First-principles data

Calculations on the (10$\bar{1}$0) surface of anti-NiAs-type NbN (7.7 Å film) with r2SCAN (remark: doubtful: it includes the strain energy of another functional's geometry) yield a surface energy per unit area of 2.3 J/m^2.

Calculations on the (10$\bar{1}$0) surface of TiSiC$_{2}$ (space group P6$_{3}$mc) (14.0 Å film) with PBEsol yield an average nearest-neighbor distance of 1.900 angstrom, a film thickness t from the outermost nuclear positions of 13.21 angstrom and a shortest interatomic distance d$_{min}$ of 1.784 angstrom.

Calculations on a 2D form of BiSb$_{3}$Se$_{3}$Te$_{3}$ (space group Cm) (1 layer) with PBE+D3(BJ) yield a calculated band gap E$_{g}$ of 0.8 eV.

When GaTe0.5Se0.5 (alloy, monoclinic, C2/m) is measured, the band gap is 1.8 eV (nanostructure, photoluminescence). With PBE+D3, we obtain for a 2D form of Ga$_{2}$TeSe (space group P6$_{3}$mc) (1 layer) a calculated minimum direct energy gap of 1.296 eV.

With r2SCAN, we obtain for La3YAl4O12 (space group Im-3m) (remark: doubtful: it includes the strain energy of another functional's geometry) a ΔH$_{mix}$ relative to LaAlO$_{3}$ (Pm$\bar{3}$m) and YAlO$_{3}$ (Pm$\bar{3}$m) of 4.081 meV per atom.

With LDA, we obtain for a Cd atom occupying a Sc lattice site (CdSc) (site 2 of 3) in Sc$_{5}$AlN$_{6}$ (space group P2/m) (1 in 10) a calculated widest band gap in the vicinity of the Fermi level of 0.509 eV and a calculated electronic gap between occupied and empty levels of 0.000 eV.

Calculations on the (100) surface of TiNb (space group Cmmm) (8.2 Å film) with revPBE+SOC yield a work function φ of 3.4 eV.

With SevenNet-0 (machine-learned potential), we obtain for Mg$_{3}$ZnS$_{3}$O (space group Amm2) (remark: doubtful: the cell and its end members may not have kept one structure) a ΔH$_{mix}$ relative to Mg$_{3}$ZnO$_{4}$ (Cmmm) and Mg$_{3}$ZnS$_{4}$ (Cmmm) of 35.05 meV per atom.

In the lab, Ga2O3 (C2/m) shows a smallest direct gap of 4.9 eV (β, ARPES). With PW91, we obtain for monoclinic Ga$_{2}$O$_{3}$ a calculated minimum direct energy gap of 2.032 eV.

Calculations on the (110) surface of Ga2PAs (space group Pmc21) (3.4 Å film) with PW91 yield a CBM depth below vacuum of 3.5 eV.

With PBE+D3(BJ), we obtain for In$_{3}$GaSe$_{4}$ (space group P3m1) a lattice constant a of 3.954 angstrom, a unit cell dimension c of 16.55 angstrom, a crystallographic density D$_{x}$ of 5.409 g/cm³, an average nearest-neighbor distance of 2.612 angstrom and a Ga–neighbour distance averaged over the 4 closest atoms of 2.558 angstrom.

Calculations on a P atom occupying a S lattice site (PS) (site 7 of 7) in Mo$_{2}$Ta$_{2}$S$_{7}$Se (space group P3m1) (1 in 21) with optB88-vdW yield an electronic density of states near the Fermi level (within about 0.4 eV) of 0.355 states/eV per atom.

Calculations on hcp Ru (space group P6$_{3}$/mmc) with RPBE yield an electronic density of states near the Fermi level (within about 0.2 eV) of 0.863 states/eV per atom and a mean Fermi speed of 6.159 10⁵ m/s.

With PBEsol, we obtain for WCu5 (space group P6322) a calculated band gap E$_{g}$ of 0.0 eV.

Calculations on Sr4Te3S (space group Pm-3m) with PBEsol yield a direction-averaged hole mass m$_{h}$ (harmonic mean) of 0.347 m₀, a G$_{H}$ of 23.90 GPa, a Hill-averaged Young's modulus of 59.40 GPa, a max. Γ phonon freq. (computed cell) of 148.0 cm⁻¹, a ΔH$_{mix}$ relative to SrTe (Fm$\bar{3}$m) and SrS (Fm$\bar{3}$m) of 69.06 meV per atom and a ν$_{VRH}$ of 0.242.

With MACE-MPA-0 (machine-learned potential), we obtain for the (11-20) surface of CoPd (space group P-6m2) (5.3 Å film) a surface energy per unit area of 1.6 J/m^2.